Simulation summary

compound & space group & case & theory & remark & magnetic moment per atom [μB/atom] & measured \\
\hline
Co2Pt6Ni & Fmmm & (010) surface, 16.8 Å film & r2SCAN+rVV10 & - & 0.82 & - \\
monoclinic Pt4Fe3Ti2 & #12 & (001) facet, 15.3 Å slab & hybrid DFT (HSE06) & - & 1.11 & - \\
tetragonal CuGdOSe & #129 & (100) facet, 7.8 Å slab & DFT-PBEsol & - & 1.75 & - \\
tetragonal Pt3Co & #123 & - & WC & - & 0.70 & Co0.25Pt0.75 (Pm-3m): saturation moment per atom = 0.7 μB \\
MnCr2TeO8 & Cmmm & (010) surface, 9.6 Å film & MS0 & not the ground state & 0.75 & - \\
monoclinic AlGa2Fe6 & #12 & - & r2SCAN+rVV10 & - & 1.69 & - \\
monoclinic Pd12Rh2Co & #12 & - & DFT-PBEsol & doubtful: it relaxed to a cell whose proportions differ from the given one's by over 8% & 0.37 & - \\
CrRaS2 & - & (001)-oriented film, thickness ≈ 9 Å, indices referred to the ordered cell, O substituted for the outermost S & hybrid DFT (HSE06) & - & 1.00 & - \\
cubic FeMn2Ge & #216 & (110) facet, 6.0 Å slab & DFT-PBEsol & doubtful & 0.95 & - \\
orthorhombic Cu3NiPt & #44 & (010) facet, 5.3 Å slab & r2SCAN+rVV10 & - & 0.13 & - \\
trigonal AlCo & #156 & (11-20) facet, 8.0 Å slab & DFT-PBEsol & - & 0.55 & - \\
cubic FeMnTa2 & #225 & (110) facet, 6.4 Å slab & DFT (r2SCAN) & - & 0.66 & - \\
Fe4Pt3Cu2 & C2/m & - & DFT-PBEsol & - & 1.35 & - \\
cubic AlPtRhMn & #216 & - & DFT-PBEsol & - & 1.13 & - \\
tetragonal Au3Ni4 & #139 & - & hybrid DFT (HSE06) & doubtful: the cells may be in different spin or electronic states, so their differences needn't come from the stated change & 0.43 & - \\
trigonal MnSbTe & #156 & atomically thin sheet, thickness of 3 layers & DFT (LDA) & - & 0.90 & - \\